compound & space group & case & measured & theory & mean atomic volume [Å³/atom] \\
\hline
monoclinic In$_{3}$NbS$_{6}$ & C2/m, no. 12 & - & - & r²SCAN+rVV10 & 22 \\
monoclinic TlRuO$_{4}$ & P2$_{1}$/c, no. 14 & - & - & r²SCAN & 12 \\
monoclinic NiNbF$_{8}$ & P2$_{1}$, no. 4 & - & - & r²SCAN+U+rVV10 & 13 \\
YPaOs & Pnma & - & - & r²SCAN & 24 \\
LaF & P-3m1 & no spin & - & r²SCAN & 23 \\
cubic Pd$_{3}$S$_{4}$ & Fd$\bar{3}$m, no. 227 & - & - & r²SCAN & 18 \\
cubic Ti$_{2}$CuSn & Fm$\bar{3}$m, no. 225 & no spin & - & r²SCAN & 17 \\
Mo5Si6O27 & P-1 & - & - & r²SCAN+rVV10 & 15 \\
monoclinic Ba$_{3}$RhAs$_{3}$ & C2/m, no. 12 & - & - & r²SCAN & 31 \\
monoclinic KCuTe$_{3}$ & P2$_{1}$/m, no. 11 & - & - & r²SCAN+rVV10 & 33 \\
monoclinic Mn$_{2}$O(PO$_{4}$) & C2/c, no. 15 & - & - & HSE & 11 \\
triclinic Ti$_{2}$SiO$_{6}$ & P$\bar{1}$, no. 2 & - & - & r²SCAN+rVV10 & 11 \\
orthorhombic La$_{2}$Zn$_{2}$BN$_{3}$ & Imm2, no. 44 & - & - & r²SCAN & 16 \\
trigonal Cu$_{2}$Zn$_{3}$O$_{4}$ & P$\bar{3}$m1, no. 164 & - & - & r²SCAN & 10 \\
Co2As2O7 & Cc & - & Co2As2O7 (P-1): volume 11.81 Å³/atom (295 K, diffraction) & r²SCAN+U & 12 \\
SrLaNiCoO6 & I-4 & - & - & r²SCAN & 11 \\